Computed values

When rhombohedral Ca2Pd3Ga in R-3m, #166 is calculated with HSE06, the lowest zone-center optical phonon frequency (negative if imaginary) is 80.74 cm⁻¹.

When triclinic C24H22N2O4 in P-1, #2 is calculated with PBEsol+D3, the average volume per atom is 8.5 Å³ per atom. Measurements on it find a volume of 9.49 Å³/atom (293 K, diffraction).

We ran PET-OMat-S (machine-learned potential) on monoclinic Hf2TiPd4P4 in Pm, #6 (under uniaxial strain of -2.25% in the [001] direction) and found that its strain energy per atom is 4.701 meV atom⁻¹ and its uniaxial stress (+ tensile, − compressive) is -4.163 GPa.

We ran PBEsol on tetragonal ordered In0.2Sc0.8N in I4/m, #87 ((001) plane strained biaxially by -1.5%) and found that its electron effective mass is 0.52 m_0.

We ran TM on WMoO4 in Amm2 and found that its calculated lowest direct band-gap energy E_dir is 1.385 eV.

When tetragonal Y5Cu4Ga in P4/mmm, #123 (under uniaxial strain of +1.2% in the [001] direction) is calculated with PBEsol, the average volume per atom is 20.6 Å³ per atom.

We ran HSE06 on trigonal In2AlPAs2 in P3m1, #156 (external pressure of 6 GPa) and found that its average volume per atom is 23.7 Å³ per atom.

When tetragonal MnNiAl2 in P4/mmm, #123 is calculated with SevenNet-0 (machine-learned potential), the average volume per atom is 12.6 Å³ per atom.

When hexagonal NbMnGa in P6_3/mmc, #194 is calculated with HSE06, the magnetic moment per atom is 0.89 μ_B/atom.

When cubic W2MoNi in Fm-3m, #225 (at the lattice parameters of Ti2MoNi) is calculated with r²SCAN, the average nearest-neighbor distance ⟨d_NN⟩ is 2.655 Å and the average W-site bond length (8 nearest neighbors) is 2.655 Å.

When rhombohedral Ag2MnTeO6 in R3, #146 is calculated with LAK (remark: doubtful), the hole effective mass (harmonic mean over directions) is 2.103 m_0.

When D022 NbAl3 in I4/mmm (+2.25% shear strain between [100] and [001]) is calculated with HISS, the calculated band gap is 0.00 eV. Experimentally, unstrained NbAl3 (tI8 (Al3Ti type), I4/mmm) has a band gap of 0 eV (a metal, no gap).